{"formula": "monoclinic Pb2NbO2(SeO3)2Cl", "sg": "P21, monoclinic", "xc": "HSE", "a [Å]": 8.875, "unit-cell edge length b [Å]": 5.448, "c [Å]": 10.870, "interaxial angle β [degrees]": 113.01}
{"formula": "orthorhombic barium yttrium copper oxide (Ba2YCu3O7)", "sg": "Pmmm, orthorhombic", "experiment": "a = 3.813, b = 3.881, c = 11.633 Å (diffraction, on the paper's own axes)", "xc": "revTPSS", "a [Å]": 3.814, "unit-cell edge length b [Å]": 3.893, "c [Å]": 11.547}
{"formula": "kagome metal CsTi3Bi5", "xc": "r²SCANh", "a [Å]": 5.782, "c [Å]": 9.758}
{"formula": "FeAl", "sg": "Pm-3m", "experiment": "a = 2.903 Å (CsCl type)", "xc": "GGA-PBE", "a [Å]": 2.875}